Formula; Symmetry; Case; Functional; Remark; Calculated electronic band gap [eV]; experimental value
CaAuBiSe₃ (010) surface; P2₁/m; 4.0 Å film; HLE17; -; 1.63; -
Sr₂PbGe₂ (100) surface; Cmmm; 4.0 Å film; r²SCAN+rVV10; -; 0.00; -
NbNi₂Te₂Se; P2₁/m; -; r²SCAN+D3(BJ); -; 0.00; -
Ba5Ga; P4/mmm; (110) surface, 11.7 Å film; rVV10; -; 0.00; -
Sb3AsN4O4; P1; -; DFT (PBEsol); -; 1.33; -
IrPt₃; Pm3̄m; -; DFT (PBEsol); -; 0.00; -
GdPdTl; P-62m; -; HISS; -; 0.00; -
BaAg2; P6/mmm; -; optB88-vdW; -; 0.00; -
Y₈C₄Bi (110) surface; C2/m; 3.5 Å film; HSE06 hybrid DFT; -; 0.00; -
Ba4PI5; C2/m; (010) surface, 9.7 Å film; HSE12s; -; 2.35; -
Fe₂Co₃; -; (0001)-oriented film, about 10 Å thick ({111} on the underlying cubic axes); BEEF-vdW; not the ground state; 0.00; -
NbRh (001) surface; Pmma; 14.4 Å film; HSE06 hybrid DFT; -; 0.00; bulk NbRh (L1_0, P4/mmm): band gap 0 eV (a metal, no gap)
Ba₅Ga₂Bi₅ (110) surface; C2/m; 13.4 Å film; HISS; -; 0.00; -
Cd₄ZnSTe₂Se₂; C2; -; DFT-LDA; -; 0.42; -
ordered HfS₁.₅Se₀.₅; P2₁/m; -; HISS; -; 1.94; -
NaErCl₄ (001) surface; P2/c; 10.2 Å film; DFT (PBEsol); -; 0.27; -
Fe₇Co (100) surface; I4/mmm; 4.0 Å film; HSE06 hybrid DFT; -; 0.00; -
PbSnO₃; C2/m; -; HSE06 hybrid DFT; -; 3.08; PbSnO3 (Fd-3m): band gap 2.8 eV (powder, UV-vis diffuse reflectance)
Ba₂CaWO₆ (010) surface; C2/m; 11.8 Å film; HSE06 hybrid DFT; -; 3.96; bulk Ba2CaWO6 (I4/m): band gap 3.6 eV (powder, diffuse reflectance)
Hf₂TiS₅Se; Cm; two-dimensional crystal, 2 layers; HSE06+D3; -; 1.27; -
ordered AtBr₀.₅Cl₂.₅; Cm; -; RS-DDH; -; 2.40; -
rock-salt SrSe; Fm-3m; -; DFT-LDA; -; 1.90; optical gap 3.73 eV (NaCl type, 300 K, absorption edge)
TiCo3; I4/mmm; (100) surface, 3.6 Å film; PBEsol+DMFT; -; 0.00; -
Nb₇S₁₂; C2/m; two-dimensional crystal, 1 layer; rev-vdW-DF2; -; 0.00; -
Fe4GaAl5; P4/mmm; (110) surface, 4.1 Å film; HSE06 hybrid DFT; -; 0.00; -
Sc₅Co (100) surface; C2/m; 5.1 Å film; HSE06 hybrid DFT; -; 0.00; -
Pt₄AgCu₅ (101) surface; P4/mmm; 8.1 Å film; DFT (PBEsol); -; 0.00; -
MgCd₂S₂Se (100) surface; Imm2; 8.3 Å film; HISS; -; 3.40; -
Ba₂O (100) surface; P4/nmm; 5.1 Å film; r²SCAN+SOC; -; 0.00; -
GdZnPO; R3̄m; -; HSE06 hybrid DFT; -; 2.00; -
Ba₄SiBr₄; P1̄; -; DFT (PBEsol); -; 0.27; -
In₂Ga₂SSe₃; Pm; -; HSE06+D3(BJ); -; 1.45; -